First-principles data

At the PET-OMat-S (machine-learned potential) level, cubic AgCu2Ge (Fm-3m) (remark: without LO-TO splitting) shows a highest zone-center phonon frequency of 165 cm⁻¹.

At the r2SCAN+D3(BJ)-ATM level, cubic Al2Sn (Fm-3m) (remark: without LO-TO splitting) shows a highest zone-center phonon frequency of 188 cm⁻¹.

According to PBEsol, CaMg2P2 (P-3m1) (remark: without LO-TO splitting) has a highest zone-center phonon frequency of 328 cm⁻¹.

At the MACE-MPA-0 (machine-learned potential) level, rocksalt ScSb (biaxially strained by +1% in the (110) plane, cell otherwise fixed) (remark: without LO-TO splitting) shows a highest zone-center phonon frequency of 190 cm⁻¹.

According to PBEsol, ScAu4 (I4/m) (remark: without LO-TO splitting) has a highest zone-center phonon frequency of 222 cm⁻¹.

According to PBEsol, hexagonal Ta2RuN3 (P-62m) (remark: without LO-TO splitting) has a highest zone-center phonon frequency of 741 cm⁻¹.

According to PBEsol, Heusler ScNi2Ga (remark: without LO-TO splitting) has a highest zone-center phonon frequency of 278 cm⁻¹.

According to PBEsol, tetragonal V2TlS2 (I4/mmm) (remark: without LO-TO splitting) has a highest zone-center phonon frequency of 434 cm⁻¹.

At the PET-OMat-S (machine-learned potential) level, hcp Cd (P63/mmc) (+0.8% uniaxial strain along [0001]) (remark: without LO-TO splitting) shows a highest zone-center phonon frequency of 97 cm⁻¹.

According to PBEsol, orthorhombic NiCu2 (Immm) (remark: without LO-TO splitting) has a highest zone-center phonon frequency of 246 cm⁻¹.

According to PBEsol, B1 ZnO (remark: without LO-TO splitting) has a highest zone-center phonon frequency of 236 cm⁻¹. Measurements on ZnO (P63mc) find a highest zone-centre phonon of 551.7 cm⁻¹ (single crystal, 10 K, inelastic neutron scattering).

At the PBE+D3(BJ) level, cubic NaZn3 (Pm-3m) (remark: without LO-TO splitting) shows a highest zone-center phonon frequency of 249 cm⁻¹.

At the PET-OMAD-S (machine-learned potential) level, NbTaC2 (P4/nmm) (remark: without LO-TO splitting) shows a highest zone-center phonon frequency of 622 cm⁻¹.

According to PBEsol, rhombohedral WVC2 (R3m) (remark: without LO-TO splitting) has a highest zone-center phonon frequency of 659 cm⁻¹.

At the PBEsol level, MgS (P63mc) (remark: without LO-TO splitting) shows a highest zone-center phonon frequency of 394 cm⁻¹. Experiment gives MgS (Fm-3m) a highest zone-centre phonon of 240 cm⁻¹ (infrared spectroscopy).

According to CHGNet 0.3.0+D3(BJ) (machine-learned potential), PbMg2N2 (P-3m1) (on the lattice of CaMg2N2) (remark: without LO-TO splitting) has a highest zone-center phonon frequency of 495 cm⁻¹.